{"formula": "Ga6AsSb5", "sg": "Cm", "case": "+1.5% shear strain between [001] and [010]", "xc": "PET-MAD-S 1.6 (machine-learned potential)", "ΔE vs. the undeformed cell [meV per atom]": 0.361, "σ_shear [GPa]": 0.300}
{"formula": "Pd3Al7", "sg": "Im-3m", "xc": "DFT (LDA)", "formation energy [eV per atom]": -0.60}
{"formula": "AlInGa4As6", "sg": "Cm", "xc": "DFT-PBEsol", "remark": "without LO-TO splitting", "maximum zone-center phonon frequency (no LO-TO splitting) [cm^-1]": 348}
{"formula": "CoNi3Si4", "sg": "Pm", "case": "at 12 GPa", "xc": "WC", "near-Fermi-level density of states (DOS, window half-width ≈ 0.2 eV) [states/eV per atom]": 0.285}
{"formula": "ordered GaSe0.75S0.25", "sg": "P3m1", "xc": "PBE+D3", "remark": "doubtful: it includes the strain energy of another functional's geometry", "formation energy [eV per atom]": -0.63}
{"formula": "In2Ga2SSe3", "sg": "P3m1", "case": "+3% biaxial strain in the (0001) plane", "xc": "PBE+D3(BJ)", "remark": "doubtful: the gap is so narrow that the bands may be crossed or inverted", "computed band-gap energy [eV]": 0.08}
{"formula": "PdMoTe4", "sg": "P-3m1", "xc": "SevenNet-0 (machine-learned potential)", "remark": "doubtful: it includes the strain energy of another functional's geometry", "formation energy [eV per atom]": -0.26}
{"formula": "Hf2ZrVO8", "sg": "Cmmm", "case": "-2.4% biaxial strain in the (001) plane", "xc": "MACE-MPA-0 (machine-learned potential)", "average volume per atom [Å3/atom]": 12.0}
{"formula": "TaSi7C8", "sg": "P3m1", "xc": "PET-OMat-S (machine-learned potential)", "C44 [GPa]": 80.70}
{"formula": "Ga3ScO6", "sg": "Cm", "case": "-3.6% biaxial strain in the (001) plane", "xc": "DFT-PBEsol", "lattice parameter a [angstrom]": 12.09, "b-axis lattice constant [angstrom]": 2.997, "c [angstrom]": 6.049, "D_calc [g/cm^3]": 5.453, "mean NN distance [angstrom]": 1.868, "distance from gallium to the closest atom in its first coordination shell [angstrom]": 1.832}
{"formula": "ZrSi3O8", "sg": "P3", "case": "+0.8% uniaxial strain along [0001]", "xc": "PET-OMAD-S (machine-learned potential)", "average volume per atom [Å3/atom]": 18.7}
{"formula": "HfC", "sg": "Fm-3m", "case": "on the lattice of TaC", "measured": "unstrained HfC (B1 NaCl, Fm-3m): C12 = 114 GPa (298 K); unstrained HfC (Fm-3m): shear modulus = 193 GPa (polycrystal, 298 K, C/Hf 0.967, adjusted to zero porosity), Young's modulus = 460 GPa, C11 = 500 GPa, C44 = 180 GPa, Poisson's ratio = 0.17 (298 K)", "xc": "PET-OMAD-S (machine-learned potential)", "G_H [GPa]": 211.1, "VRH Young's modulus [GPa]": 536.5, "C11 [GPa]": 845.2, "C12 [GPa]": 162.9, "C44 [GPa]": 151.5, "ν_VRH": 0.271}
{"formula": "Cu5NiSn2", "sg": "Pm", "xc": "LAK", "near-Fermi-level density of states (DOS, window half-width ≈ 0.2 eV) [states/eV per atom]": 0.316}
{"formula": "argutite (GeO2)", "case": "+1.6% uniaxial strain along [100]", "measured": "unstrained GeO2 (rutile, P42/mnm): band gap = 4.68 eV (10 K, optical absorption)", "xc": "GW (G0W0@PBE)", "computed band-gap energy [eV]": 3.02}
{"formula": "In2S2Te", "sg": "I41md", "xc": "DFT (r2SCAN)", "CBM effective mass [m₀]": 0.25}
{"formula": "RuIn3", "sg": "P42/mnm", "case": "-1.5% uniaxial strain along [001]", "xc": "HSE06@PBE", "computed minimum direct energy gap [eV]": 1.008}